{"formula": "MoTe₂", "sg": "P6̄m2, no. 187", "case": "two-dimensional crystal, 3 ML", "xc": "rVV10", "remark": "doubtful", "EA [eV]": 4.12, "experiment": "MoTe2 (P63/mmc): electron affinity = 4.14 eV (film, 5.6 nm, UPS valence edge combined with the Tauc gap)"}
{"formula": "LiFeCl₄", "sg": "I4̄, no. 82", "case": "(100) facet, 8.4 Å thick", "xc": "LDA", "EA [eV]": 6.33}
{"formula": "BaLaNO", "sg": "R3m, no. 160", "case": "(112̄0) facet, 11.3 Å thick", "xc": "vdW-DF", "EA [eV]": 0.38}
{"formula": "Sn₄PtS₈Se₂", "sg": "Cm, no. 8", "case": "two-dimensional crystal, 2 ML", "xc": "HSE06+D3(BJ)", "remark": "doubtful: the reference from which the result counts may be unsound", "EA [eV]": 4.72}
{"formula": "LaBrI₂", "case": "substitutional S impurity at the Br site in a sheet, sublattice concentration 1/8", "xc": "PBEsol", "EA [eV]": 5.92}
{"formula": "InAl₃P₃As", "sg": "Cm, no. 8", "case": "(010) facet, 6.0 Å thick", "xc": "PBEsol", "EA [eV]": 5.06}
{"formula": "Cd₄HgS₅", "sg": "Imm2, no. 44", "case": "(100) facet, 8.3 Å thick", "xc": "TASK", "EA [eV]": 3.58}
{"formula": "Hf₃Zr₂S₂Se₈", "sg": "Cm, no. 8", "case": "two-dimensional crystal, 2 ML", "xc": "rVV10", "EA [eV]": 5.22}
{"formula": "Cd5S3SeTe", "sg": "Imm2", "case": "(010) surface, 8.5 Å film", "xc": "LDA", "EA [eV]": 4.50}
{"formula": "CsO3Cl", "sg": "R3m", "case": "(11-20) surface, 9.5 Å film", "xc": "HSE06@PBE", "EA [eV]": 0.78}
{"formula": "La₂PdO₂", "sg": "I4/mmm, no. 139", "case": "(100) facet, 7.9 Å thick", "xc": "r²SCAN+D3(BJ)-ATM", "EA [eV]": 2.30}
{"formula": "Sr₂CaBN₃", "sg": "P4/mmm, no. 123", "case": "(110) facet, 10.4 Å thick", "xc": "r2SCAN", "EA [eV]": 1.37}
{"formula": "BeHgZnTe₃", "sg": "Imm2, no. 44", "case": "(010) facet, 8.5 Å thick", "xc": "TPSS", "EA [eV]": 3.59}
{"formula": "GaSF", "sg": "Pnnm, no. 58", "case": "two-dimensional crystal, thickness 1 layer", "xc": "PBEsol+D3", "EA [eV]": 4.81}
{"formula": "Si₃Ge₂Sn", "sg": "I4̄m2, no. 119", "case": "(100) facet, 8.0-Å-thick slab passivated with hydrogen", "xc": "r2SCAN", "EA [eV]": 3.48}
{"formula": "RbHgF₂Br", "sg": "P2₁/m, no. 11", "case": "(110) facet, 7.8 Å thick", "xc": "LDA", "EA [eV]": 3.91}
{"formula": "Cu₂HgSiSe₂Te₂", "sg": "Fmm2, no. 42", "case": "(110) facet, 5.9 Å thick", "xc": "LDA", "EA [eV]": 5.13}
{"formula": "ScTeI", "sg": "Pmmn", "case": "sheet, 3 layers", "xc": "HSE06+D3", "EA [eV]": 4.12}
{"formula": "CdMn₂Br₆", "sg": "P3̄1m, no. 162", "case": "two-dimensional crystal, 2 ML", "xc": "LDA", "EA [eV]": 4.76}
{"formula": "Sr₂InAs₂", "sg": "Cmc2₁, no. 36", "case": "(100) facet, 8.6 Å thick", "xc": "HSE06", "remark": "doubtful: this k-mesh is coarse for a metal", "EA [eV]": 3.11}
{"formula": "CdI2", "sg": "P-3m1", "case": "sheet, 4 layers", "xc": "r²SCAN+D3(BJ)", "EA [eV]": 3.88}
{"formula": "MgCd₃S₃Se", "sg": "Cm, no. 8", "case": "(010) facet, 10.3 Å thick", "xc": "r2SCAN", "EA [eV]": 3.97}
{"formula": "Ta₂WMoO₁₁", "sg": "R3m, no. 160", "case": "two-dimensional crystal, 2 ML", "xc": "TPSS", "remark": "doubtful", "EA [eV]": 6.10}
{"formula": "HgZn₄S₂Te₃", "sg": "R3m, no. 160", "case": "(112̄0) facet, 6.2 Å thick", "xc": "r2SCAN", "EA [eV]": 3.71}